DFT results

| formula | symmetry | case | expt. | method | remark | result |
|---|---|---|---|---|---|---|
| (0 1 0) tantalum pentoxide surface | Cmmm, orthorhombic | 13.1 Å thick film | bulk Ta2O5 (Amm2): band gap 4.0 eV (powder, diffuse reflectance) | r2SCAN | - | theoretical lowest direct band-gap energy E_dir 2.321 eV |
| GaAlN2 | P3m1 | (11-20) surface, 7.9 Å film | - | HSE06@PBE | - | theoretical energy band gap 3.44 eV |
| (1 1 0) dinickel silicide surface | Fm-3m, cubic | 16.9 Å thick film | - | r2SCAN | - | DOS within ~0.2 eV of E_F 0.535 states/eV per atom |
| PbCd3Se4 | Pm-3m, cubic | - | - | PBE | - | DOS within ~0.4 eV of E_F 0.160 states/eV per atom; Hill shear modulus 25.97 GPa; Hill-averaged Young's modulus 67.34 GPa; ν_VRH 0.296; speed of sound (longitudinal, polycrystalline) 3.562 km/s; polycrystalline shear wave velocity 1.916 km/s |
| (0 1 0) ordered Sc0.5In0.5N surface | C2/m, monoclinic | 6.5 Å thick film | - | PBEsol | - | specific surface energy 2.11 J m⁻² |
| VNbS4 | Cmmm | (010) surface, 16.6 Å film | - | LDA | - | work function φ 5.62 eV |
| PtTe | R-3m, rhombohedral | neutral Pt_Te, 28-atom simulation cell, Pt-rich chemical potentials | - | PET-OMat-S (machine-learned potential) | - | defect formation energy 1.48 eV |
| Al | Fm-3m | (001) surface, 14.1 Å film | - | LDA | - | DOS within ~0.2 eV of E_F 0.447 states/eV per atom |
| Al3GaAs4 | P-43m | - | - | PBE | - | hole eff. mass (directional harmonic avg.) 0.182 m_e |
| CdSiMoO6 | P312 | neutral Si interstitial, 27-atom cell | - | PBEsol | - | maximum displacement of a host atom from its unrelaxed position 0.234 Å |
| Nb4C3N | Fmm2, orthorhombic | neutral Va_C (site 2 of 2), 24-atom supercell | - | PBE | - | mean radial displacement of the defect's first coordination shell (positive outward) 0.045 Å; maximum displacement of a host atom from its unrelaxed position 0.046 Å |
| Au3LiRb2 | P-3m1, trigonal | - | - | PBE | - | E_f -0.35 eV/atom |
| Ta4Co2N | Fd-3m | - | - | PBE | - | DOS within ~0.4 eV of E_F 0.926 states/eV per atom; spin polarisation near the Fermi level -13.49 %; largest atomic spin magnetic moment 0.832 μ_B |
| ordered Sb2Se0.5Te2.5 | - | ultrathin sheet | - | r2SCAN+D4 | - | valence band maximum below the vacuum level 4.97 eV |
| GaIn2AlAs3P | Cm, monoclinic | - | - | HSE06 | - | theoretical energy band gap 1.33 eV |
| ordered AlTe0.5Se0.5 | - | ultrathin sheet | - | PBE | - | theoretical widest band gap in the vicinity of the Fermi level 1.550 eV; theoretical gap between the highest occupied and lowest unoccupied levels 1.550 eV |
| (0001) GaInO3 surface | R-3, rhombohedral | 4.7 Å thick film | - | PBE | - | valence band maximum below the vacuum level 5.23 eV |
| Co5Os | R32 | - | - | PET-OMat-S (machine-learned potential) | - | E_f 0.08 eV/atom |
| Al10WTa | P312, trigonal | neutral Va_Al (site 1 of 5), 36-atom host supercell, chemical potentials taken from the elemental phases | - | r2SCAN | - | defect formation energy 2.27 eV |
| Hf2VRh | P4/mmm | (110) surface, 9.1 Å film | - | CHGNet 0.3.0 (machine-learned potential) | - | specific surface energy 1.22 J m⁻² |
| (1 0 0) ordered PdGe0.5Si0.5 surface | P21, monoclinic | 4.9 Å thick film | - | PBEsol | - | DOS within ~0.2 eV of E_F 0.252 states/eV per atom |
| Al6Co | - | (001) slab, t ≈ 13 Å, outermost Al atoms replaced with Ga | - | PBE | - | work function φ 4.12 eV |
| zinc-blende indium antimonide | F-43m, cubic | - | - | PBE | doubtful | highest zone-center phonon frequency of the computed cell 161.1 cm^-1 |
| (1 0 0) platinum dibismuthide surface | I4/mmm, tetragonal | 8.5 Å thick film | - | PBE | - | DOS within ~0.2 eV of E_F 0.555 states/eV per atom |